orthorhombic RuAl$_2$ (Fddd, No. 70), point defect Zr$_{Al}$, site fraction 1/16
functional: HSE06
theoretical maximum gap around the Fermi energy: 0.517 eV
theoretical HOMO-LUMO gap: 0.000 eV
observed: undoped RuAl2 (Fddd): band gap = 0.3 eV (polycrystal, 95% dense, Arrhenius fit of resistivity above 500 K)

tetragonal ScOF (scandium oxyfluoride) (P4$_1$2$_1$2, No. 92), point defect P$_{O}$, site fraction 1/16
functional: HSE06
theoretical maximum gap around the Fermi energy: 2.162 eV
theoretical HOMO-LUMO gap: 2.162 eV
net magnetic moment of the simulation cell (spin only): 1 Bohr magnetons
maximum site-projected spin moment: 0.483 Bohr magnetons